r²SCAN+rVV10 predicts that YB₆ (Pm3̄m, cubic) has an isotropic shear modulus of 86.8 GPa, an E (polycrystalline average) of 224 GPa, a ν (polycrystalline) of 0.294, a single-crystal elastic constant C11 of 486 GPa, a single-crystal elastic constant C12 of 29.0 GPa and a single-crystal elastic constant C13 of 29.0 GPa. When YB6 (Pm-3m) is measured, the Young's modulus is 383 GPa.

r²SCAN+D4 gives ReCl₃ (R3̄m, rhombohedral) a unit-cell parameter a of 10.235 Å and a c-axis lattice parameter of 20.692 Å. Experiment gives it a = 10.27, c = 20.37 Å.

B3LYP predicts that vysotskite (PdS) (P4₂/m, tetragonal) has a unit-cell parameter a of 6.583 Å and a c-axis lattice parameter of 6.735 Å. When it is measured, a = 6.43, c = 6.63 Å (tetragonal).

evGW0 gives α-W₂ZrO₈ (geometry optimized with r2SCAN) a calculated minimum vertical gap between the valence and conduction bands of 6.44 eV. As measured, it has a band gap of 4.0 eV (powder).

DFT-LDA gives Cu3N (Pm-3m) (remark: without LO-TO splitting) a maximum zone-center phonon frequency (no LO-TO splitting) of 703 cm^-1. Experiment gives Cu3N (cubic anti-ReO3, Pm-3m) a highest zone-centre phonon of 629.1 cm⁻¹ (film, FTIR reflectivity and transmissivity).

rVV10 gives rhombohedral BiFeO3 (R3c) a bulk modulus of 109 GPa. Experimentally, it has a bulk modulus of 100 GPa (powder, synchrotron XRD in a diamond anvil cell at room temperature).

PBE0 gives ZnLa₂BaO₅ (I4/mcm, tetragonal) an optical permittivity ε_opt of 4.14.

GGA-PBE gives Ga₃Fe (P4₂/mnm, tetragonal) a volume per atom of 16.1 Å3/atom. Measurements on it find a volume of 16.07 Å³/atom (diffraction).

vdW-DF2 predicts that Gd₂O₃ (Ia3̄, cubic) has a formation energy per atom of -3.82 eV atom⁻¹. In experiments on Gd2O3 (Ia-3), the formation enthalpy is -1820 kJ/mol.

HSE06+D3 gives AuLaSb₂ (P4/nmm, tetragonal) a formation energy per atom of -0.95 eV atom⁻¹.

PBE0 gives RbBa2P5O15 (Pc) a calculated minimum vertical gap between the valence and conduction bands of 7.91 eV.

PBEsol, at 300 K with vibrations, on the crystal relaxed again in that gives hcp Zr a volume per atom of 22.6 Å3/atom. Experimentally, Zr (P63/mmc) has a volume of 23.28 Å³/atom (diffraction).

revTPSS predicts that KTaO3 (Pm-3m) (remark: the highest polar mode's) has a zone-center TO phonon frequency of 527 cm^-1.

r²SCANh gives ScGdS₃ (Pnma, orthorhombic) a spin moment of gadolinium of 7.00 Bohr magnetons.

r²SCAN0 predicts that M-type hexaferrite Fe₁₂BaO₁₉ has a formation energy per atom of -2.15 eV atom⁻¹.

DD-RSH-CAM with spin-orbit coupling predicts that Bi₃O₄Cl (C2/c, monoclinic) (geometry optimized with r2SCAN) has a calculated minimum vertical gap between the valence and conduction bands of 4.10 eV.

GGA-PBE gives AlNaGe (P4/nmm, tetragonal) a unit-cell parameter a of 4.185 Å and a c-axis lattice parameter of 7.436 Å. When AlNaGe (P4/nmm) is measured, a = 4.164, c = 7.427 Å (diffraction).

r²SCAN+D4, Reuss's bound, as under hydrostatic pressure gives RbTi₂P₃O₁₂ (R3̄c, rhombohedral) a bulk modulus of 124 GPa. Measurements on it find a bulk modulus of 104 GPa (R-3c, single crystal, high-pressure single-crystal XRD).

r²SCAN+rVV10 predicts that B2 IrSc (Pm3̄m, cubic) has a cohesive energy of 7.01 eV atom⁻¹.

r²SCAN0 predicts that NaBrO₃ (P2₁3, cubic) has a Debye temperature of 325 K. Experimentally, it has a Debye temperature of 247 K.

HLE17 gives SnP2S6 (R3) (on the r2SCAN+rVV10 structure) a calculated minimum vertical gap between the valence and conduction bands of 1.67 eV.

HSEsol gives Ni₄B₃ (Pnma, orthorhombic) a unit-cell parameter a of 11.741 Å, a cell length b of 2.947 Å and a c-axis lattice parameter of 6.446 Å. As measured, it has a = 11.954, b = 2.982, c = 6.568 Å (diffraction, on the paper's own axes).

r²SCANh gives KCN (Pmmn, orthorhombic) a unit-cell parameter a of 4.198 Å, a cell length b of 6.078 Å and a c-axis lattice parameter of 5.292 Å. In experiments on it, a = 4.2 Å (neutron diffraction, on the paper's own axes).

r²SCAN+D4 predicts that Ga₃CuK₂Se₆ (C2/c, monoclinic) has a calculated minimum vertical gap between the valence and conduction bands of 1.67 eV.

BLYP gives scheelite-type WBaO₄ a total (electronic + ionic) dielectric constant of 9.8. In experiments on it, the static permittivity is 8 (ceramic, microwave frequency).

rev-vdW-DF2 gives yellow InCl a volume per atom of 29.1 Å3/atom. Experimentally, it has a volume of 29.56 Å³/atom (diffraction).

vdW-DF-cx predicts that empressite (AgTe) has a unit-cell parameter a of 19.994 Å, a cell length b of 8.850 Å and a c-axis lattice parameter of 4.495 Å. Experimentally, it has a = 20.1, b = 8.882, c = 4.614 Å (diffraction, on the paper's own axes).

LAK predicts that AsI3 (R-3) has a volume per atom of 44.4 Å3/atom. In experiments on it, the volume is 40.19 Å³/atom (diffraction).

r²SCAN+D3 gives OsCa₃LiO₆ (R3̄c, rhombohedral) a volume per atom of 11.9 Å3/atom. In experiments on OsCa3LiO6 (R-3c), the volume is 12.17 Å³/atom (290 K, diffraction).

HSE06 with spin-orbit coupling gives CsTa₃O₁₂Se₂ (P3̄m1, trigonal) (geometry optimized with r2SCAN) a calculated minimum vertical gap between the valence and conduction bands of 4.10 eV.

DFT-LDA gives CoPS3 (C2/m) a unit-cell parameter a of 5.719 Å, a cell length b of 9.857 Å, a c-axis lattice parameter of 6.110 Å and a crystallographic angle β of 107.73 degrees. Measurements on CoPS3 (C2/m) find a = 5.844, b = 10.127, c = 6.562 Å (monoclinic C2/m, diffraction, on the paper's own axes).

HSE gives rock-salt YN (Fm3̄m, cubic) a formation energy per atom of -1.82 eV atom⁻¹. Experiment gives YN (Fm-3m) a formation enthalpy of -301 kJ/mol (298 K).